DFT results

Task: estimate the DFT (PBEsol) result for CoPt3Ni4 in P4/mmm.
Answer: frequency of the lowest Γ-point optical mode (negative values denote imaginary frequencies) 62.19 cm⁻¹

Q: What does hybrid DFT (HSE06) give for InSnSb in P3m1 (constrained to the AuSnSb lattice)?
A: The frequency of the lowest Γ-point optical mode (negative values denote imaginary frequencies) is 109.7 cm⁻¹.

Q: What does PBEsol+U+SOC give for ordered Cd0.25Hg0.75S0.25Te0.75 in R3m?
A: The frequency of the lowest Γ-point optical mode (negative values denote imaginary frequencies) is 16.92 cm⁻¹.

Task: estimate the PET-MAD-S 1.6 (machine-learned potential) result for MgAg2SiS4 in I-4.
Answer: frequency of the lowest Γ-point optical mode (negative values denote imaginary frequencies) 32.54 cm⁻¹

Task: estimate the hybrid DFT (HSE06) result for Hf3GeO8 in Pmmm.
Answer: frequency of the lowest Γ-point optical mode (negative values denote imaginary frequencies) 58.43 cm⁻¹

Task: estimate the r²SCAN+D3(BJ)-ATM result for LaTaO4 in I41/a (P = 1.5 GPa).
Answer: frequency of the lowest Γ-point optical mode (negative values denote imaginary frequencies) 62.78 cm⁻¹, direction-averaged optical dielectric constant 4.195, directionally averaged long-wavelength refractive index 2.048 and n_e − n_o -0.034
In the lab, LaTaO4 (monoclinic P21/c) at ambient pressure shows an electronic permittivity of 4.63 (ceramic, 300 K, infrared reflectivity fit).

Q: What does hybrid DFT (HSE06) give for ordered Hf0.5Zr0.5CoAs in P-4m2?
A: The frequency of the lowest Γ-point optical mode (negative values denote imaginary frequencies) is 124.3 cm⁻¹.

Q: What does DFT (r2SCAN) give for Cd6S2Te3Se in P1?
A: The frequency of the lowest Γ-point optical mode (negative values denote imaginary frequencies) is 32.82 cm⁻¹.

Task: estimate the PET-OMat-S (machine-learned potential) result for ErCu4Zn in F-43m.
Answer: frequency of the lowest Γ-point optical mode (negative values denote imaginary frequencies) 107.8 cm⁻¹

Task: estimate the DFT (PBEsol) result for ordered Sc0.5Al0.5N in Amm2.
Answer: frequency of the lowest Γ-point optical mode (negative values denote imaginary frequencies) 186.9 cm⁻¹

Q: What does DFT (r2SCAN) give for 2H-YCuO2 in P63/mmc?
A: The frequency of the lowest Γ-point optical mode (negative values denote imaginary frequencies) is 37.09 cm⁻¹, the mean phonon thermal conductivity κ_ph at a temperature of 300 K is 20.74 W/(m K), the κ_ph(300 K) perpendicular to the c axis is 17.94 W/(m K), the lattice thermal conductivity in the c direction at 300 K is 26.35 W/(m K) and the isotopically pure lattice thermal conductivity κ_pure at 300 K, averaged over x, y and z is 21.08 W/(m K).

Task: estimate the rVV10 result for ordered Ti0.25Zr0.75Se0.25Te1.75 in Pm.
Answer: frequency of the lowest Γ-point optical mode (negative values denote imaginary frequencies) 24.97 cm⁻¹

Q: What does hybrid DFT (HSE06) give for LaGeN2F in Cmcm?
A: The frequency of the lowest Γ-point optical mode (negative values denote imaginary frequencies) is 57.53 cm⁻¹.

Task: estimate the PET-OMAD-S (machine-learned potential) result for Y3PdAg2 in P-3m1.
Answer: frequency of the lowest Γ-point optical mode (negative values denote imaginary frequencies) 59.49 cm⁻¹

Q: What does hybrid DFT (HSE06) give for AgMn2InTe4 in I-42m (+0.75% isotropic strain within the (001) plane)?
A: The frequency of the lowest Γ-point optical mode (negative values denote imaginary frequencies) is 39.85 cm⁻¹.

Task: estimate the DFT (PBEsol) result for ordered Mg0.75Zn0.25Se in R-3m.
Answer: frequency of the lowest Γ-point optical mode (negative values denote imaginary frequencies) 52.66 cm⁻¹

Task: estimate the DFT (PBEsol) result for Cd2HgS2Se in Imm2.
Answer: frequency of the lowest Γ-point optical mode (negative values denote imaginary frequencies) 29.93 cm⁻¹

Task: estimate the DFT (PBEsol) result for ordered CdS0.5Te0.5 in Pmn21 (P = 1.5 GPa).
Answer: frequency of the lowest Γ-point optical mode (negative values denote imaginary frequencies) 28.03 cm⁻¹

Task: estimate the HISS result for rhombohedral ScCuO2.
Answer: frequency of the lowest Γ-point optical mode (negative values denote imaginary frequencies) 143.2 cm⁻¹

Q: What does DFT (PBEsol) give for KZn2BO3Cl2 in R32 (-0.75% isotropic strain within the (0001) plane)?
A: The frequency of the lowest Γ-point optical mode (negative values denote imaginary frequencies) is 42.58 cm⁻¹.

Q: What does WC give for CsFeF6 in R-3m (constrained to the CsOsF6 lattice)?
A: The frequency of the lowest Γ-point optical mode (negative values denote imaginary frequencies) is -42.79 cm⁻¹.

Task: estimate the hybrid DFT (HSE06) result for Nb3WMo4 in P4/mmm.
Answer: frequency of the lowest Γ-point optical mode (negative values denote imaginary frequencies) 59.77 cm⁻¹

Q: What does r²SCAN+D3(BJ) give for Nb3MoS5Se3 in P3m1?
A: The frequency of the lowest Γ-point optical mode (negative values denote imaginary frequencies) is 14.66 cm⁻¹.

Task: estimate the DFT (PBEsol) result for Cd2SnPbAs4 in I-42m (remark: metallic, and in good metals electrons carry most of the heat; the lattice part leaves out scattering by electrons, so may be too high).
Answer: frequency of the lowest Γ-point optical mode (negative values denote imaginary frequencies) 37.18 cm⁻¹, mean phonon thermal conductivity κ_ph at a temperature of 300 K 6.582 W/(m K), κ_ph(300 K) perpendicular to the c axis 6.937 W/(m K), lattice thermal conductivity in the c direction at 300 K 5.872 W/(m K) and isotopically pure lattice thermal conductivity κ_pure at 300 K, averaged over x, y and z 6.658 W/(m K)